Calculated properties

With rVV10, we obtain for Mo4SSe9Ti (P3m1) a bulk elastic modulus of 46 GPa.
Calculations on hcp Ar (P63/mmc) with HSE06+D3 yield a unit cell dimension a of 3.916 Å, a length of lattice vector c of 6.397 Å, a theoretical density of 1.562 g/cm3, a mean NN distance of 3.916 Å and a shortest interatomic distance involving Ar of 3.916 Å. Measurements on it find a = 3.76, c = 6.141 Å (β (hcp, Mg type)). Measurements on Ar (fcc, Fm-3m) find a density of 1.771 g/cm³ (0 K).
With rev-vdW-DF2, we obtain for CrI6Mn2 (C2/m) (+0.5% biaxial strain in the (001) plane) a maximum local spin moment of 4.333 μB, a strain energy per atom of 0.270 meV atom⁻¹ and a mean in-plane normal stress in the tension-positive convention of 0.288 GPa.
With r2SCAN+D3(BJ), we obtain for C16H10HgN4O2 (P-1) (at 1 GPa) a volume of 9.6 Å³/atom. When C16H10HgN4O2 (P-1) at ambient pressure is measured, the volume is 10.44 Å³/atom (85 K, diffraction).
With r2SCAN meta-GGA, we obtain for Na2MnSiSe4 (P-4) (+1% biaxial strain in the (100) plane) a total magnetic moment per atom of 0.00 μ_B/atom.
With AM05, we obtain for F6LiRbRh (P312) an elastic tensor component C44 of 8.41 GPa, a maximum local spin moment of 0.649 μB, a ν_VRH of 0.323, a longitudinal wave speed c_L in a polycrystal of 3.179 km/s, a transverse elastic wave velocity in the polycrystal of 1.625 km/s and a θ_D from elastic constants of 211.0 K.
With HSEsol, we obtain for Ag2Cu2EuGe4La (C222) a total magnetic moment per atom of 0.70 μ_B/atom.
With MACE-MPA-0 (machine-learned potential), we obtain for Bi2CdO6 (C2/m) a ΔE_f of -0.96 eV atom⁻¹.
Calculations on B4 zinc oxide with TPSSh yield a computed direct band gap of 1.720 eV. When ZnO (P63mc) is measured, the band gap is 3.3 eV (hexagonal).
With rVV10, we obtain for hexagonal Sb2Te (P-3m1) (+4.5% shear strain between [11-20] and [1-100]) a density of electronic states g(E) within roughly 0.2 eV on either side of the Fermi level of 0.084 states/eV per atom, a strain energy per atom of 5.453 meV atom⁻¹ and a shear stress component of 1.095 GPa.
Calculations on HgMg2SSe2 (Cmc21) with TASK yield a computed direct band gap of 3.095 eV.
Calculations on C4H10N2S4 (P21/c) (+1.5% shear strain between [010] and [001]) with r2SCAN+D4 yield a reciprocal of the direction-averaged inverse hole effective mass of 1.336 m_e.
Calculations on GaO2SbSe (P4mm) (-0.75% biaxial strain in the (001) plane) with DFT (PBEsol) yield a volume of 16.2 Å³/atom.
Calculations on CoPbRhTi (R3m) (on the lattice of TiRhCoSn) with DFT (PBEsol) yield a maximum local spin moment of 1.137 μB.
With r2SCAN meta-GGA, we obtain for Cd3Se2Sn2Te3 (C2/m) (+0.75% biaxial strain in the (001) plane) a longest Cd–neighbour distance in the first coordination sphere of 3.127 Å and a strain along the (001) plane normal of -0.601 %.
Calculations on beta-molybdenum digermanide (+3% uniaxial strain along [100]) with r2SCAN meta-GGA yield a length of lattice vector c of 8.156 Å, a theoretical density of 8.718 g/cm3, a mean NN distance of 2.663 Å, a shortest Mo–neighbor distance in the first coordination shell of 2.716 Å, a longest Mo–neighbour distance in the first coordination sphere of 2.759 Å and a mean ε_trans of -0.600 %. Experimentally, unstrained MoGe2 (β, I4/mmm) has a = 3.313, c = 8.195 Å (X-ray diffraction). Experimentally, unstrained MoGe2 (β, MoSi2 type, I4/mmm) has a density of 8.91 g/cm³ (calculated from X-ray cell).